First-principles data

## Ca2ScSbO6 (C2/m)
r2SCANh results
calculated minimum direct band gap: 5.40 eV
mass per unit volume: 4.67 g/cm³

## BeLiP (No. 186)
hybrid DFT (HSE06) results
calculated minimum direct band gap: 2.59 eV

## CuCs$_{3}$O$_{3}$ (No. 12)
r2SCAN+rVV10 results
calculated minimum direct band gap: 0.35 eV

## ScNiLa$_{2}$O$_{6}$ (No. 12)
r2SCAN+U results
calculated minimum direct band gap: 1.34 eV

## rubidium perchlorate (No. 125)
hybrid DFT (HSE06) results
calculated minimum direct band gap: 7.46 eV

## lanthanum pentaphosphide (No. 11)
hybrid DFT (HSE06) results
calculated minimum direct band gap: 1.34 eV

## CrVMo2O6 (R3)
r2SCAN+U results
calculated minimum direct band gap: 1.51 eV

## Bi$_{2}$CeO$_{4}$Se (No. 123)
hybrid DFT (HSE06) results
calculated minimum direct band gap: 1.50 eV

## RbScSe$_{2}$O$_{6}$ (No. 186)
hybrid DFT (HSE06) results
calculated minimum direct band gap: 5.95 eV
experiment: optical gap = 4.9 eV (298 K, UV-vis diffuse reflectance)

## Al$_{3}$LuSe$_{6}$ (No. 163)
hybrid DFT (HSE06) results
calculated minimum direct band gap: 3.98 eV

## NaLi2Bi (Fm-3m)
hybrid DFT (HSE06) results
calculated minimum direct band gap: 1.09 eV
mass per unit volume: 4.88 g/cm³
energy relative to competing phases: -12 meV per atom

## TmRb$_{3}$O$_{3}$ (No. 12)
hybrid DFT (HSE06) results
remark: 4f levels left out
calculated minimum direct band gap: 3.54 eV

## Rb$_{2}$AgC$_{2}$N$_{2}$ (No. 2)
hybrid DFT (HSE06) results
calculated minimum direct band gap: 2.76 eV

## CdBiS$_{2}$Br (No. 12)
DFT-PBE results
calculated minimum direct band gap: 1.73 eV

## Li2Be(CO3)2 (P1)
hybrid DFT (HSE06) results
calculated minimum direct band gap: 7.28 eV
mass per unit volume: 2.20 g/cm³

## Cs2ThO3 (C2/m)
hybrid DFT (HSE06) results
calculated minimum direct band gap: 4.44 eV
calculated energy gap including spin-orbit interaction: 4.27 eV

## NbLuBa$_{2}$O$_{6}$ (No. 148)
hybrid DFT (HSE06) results
calculated minimum direct band gap: 4.62 eV
mass per unit volume: 7.22 g/cm³
energy relative to competing phases: -59 meV per atom

## Na2PdH4 (I4/mmm)
r2SCANh results
calculated minimum direct band gap: 3.37 eV
mass per unit volume: 2.87 g/cm³
energy relative to competing phases: -33 meV per atom

## AsSeS (P3121)
hybrid DFT (HSE06) results
calculated minimum direct band gap: 2.69 eV

## Li2CuN (Pnma)
hybrid DFT (HSE06) results
calculated minimum direct band gap: 0.74 eV

## WScF$_{6}$ (No. 225)
hybrid DFT (HSE06) results
calculated minimum direct band gap: 3.27 eV

## Na$_{3}$ZnO$_{5}$P (No. 33)
hybrid DFT (HSE06) results
calculated minimum direct band gap: 4.57 eV
mass per unit volume: 3.09 g/cm³

## AlSeCl (No. 31)
hybrid DFT (HSE06) results
calculated minimum direct band gap: 4.76 eV

## copper diphosphide (No. 14)
hybrid DFT (HSE06) results
calculated minimum direct band gap: 1.56 eV